DFT results

r²SCAN+rVV10 gives IrPd2NiGe2 in P-4m2 an average DOS within approximately ±0.2 eV of the Fermi level of 0.337 states/eV per atom.
PBE gives the (100) surface of PdNiGe2 in Pmn21 (3.6 Å film) a surface formation energy of 0.99 J m-2.
vdW-DF-C09 gives Nb6CdIn in Pm-3 a volume per atom of 18.2 Å^3/atom.
LDA gives substitutional bismuth on the tin site (site 5 of 6) in Sn6Ge3Si5 in P1 (substituted fraction x = 1/12) (remark: doubtful: it includes the strain energy of another functional's geometry) a substitutional energy of 0.67 eV.
PBE0@PBE predicts that a (10-11)-oriented ilmenite sodium antimonate surface (9.0 Å thin film) has a computed band-gap energy of 4.28 eV. Experimentally, bulk NaSbO3 (ilmenite, R-3) has a band gap of 3.6 eV.
PBEsol predicts that galena (lead sulfide) has an enthalpy of formation of -0.56 eV/atom. When it is measured, the formation enthalpy is -100.4 kJ/mol (298 K).
MACE-MPA-0 (machine-learned potential) gives a (10-10)-oriented AuCu3Sn4 surface in P-3m1 (7.2 Å thin film) a surface formation energy of 0.57 J m-2.
PBE gives CdZnSnO4 in Pmma a cell parameter a of 6.268 angstrom, a cell length b of 3.306 angstrom and a lattice parameter c of 9.072 angstrom.
rSCAN predicts that the (100) surface of Ga2Al3As5 in I-4m2 (8.1 Å film) has an electron affinity of 4.12 eV.
PBEsol predicts that the (110) surface of Fe3PtPd2 in P4/mmm (7.7 Å film) (remark: doubtful: it includes the strain energy of another functional's geometry) has a surface formation energy of 2.45 J m-2.
MS2 predicts that Na2TiWO6 in R3 has a volume per atom of 11.3 Å^3/atom.
PBEsol gives a (100)-oriented BaNbMnAs2 surface in I-4m2 (8.0 Å thin film) (remark: doubtful) a magnetic moment of 0.34 μB/atom.
LDA gives a (100)-oriented D023 hafnium trialuminide surface (9.8 Å thin film) a mean nearest-neighbour distance of 2.779 angstrom, a film thickness (nucleus to nucleus) of 8.193 angstrom and a shortest interatomic distance of 2.747 angstrom.
r²SCAN+rVV10 gives a (10-10)-oriented ThNiIn surface in P-62m (6.3 Å thin film) (remark: doubtful: it includes the strain energy of another functional's geometry) a surface formation energy of 1.74 J m-2.
r²SCAN predicts that a (100)-oriented In3PAs2 surface in I-4m2 (4.3 Å thin film) has an electron affinity of 3.52 eV.
PBEsol predicts that alpha-Ga4GeO8 has a cell parameter a of 12.25 angstrom, a cell length b of 3.015 angstrom and a lattice parameter c of 9.409 angstrom. In experiments on it, a = 12.169, b = 3.005, c = 9.414 Å (diffraction, on the paper's own axes).